We ran PBE+D3(BJ) on cubic CsAu (space group Pm-3m) (-2.4% uniaxial strain along [001]) and found that its theoretical band gap is 0.86 eV. In the lab, unstrained CsAu (Pm-3m) shows an optical gap of 2.5 eV (strong excitonic absorption threshold, weaker absorption at lower energies, optical absorption).
When orthorhombic TiB (space group Pnma) is calculated with DFT-r2SCAN, the volume is 10.6 Å³/atom. When TiB (Pnma) is measured, the volume is 10.67 Å³/atom (diffraction).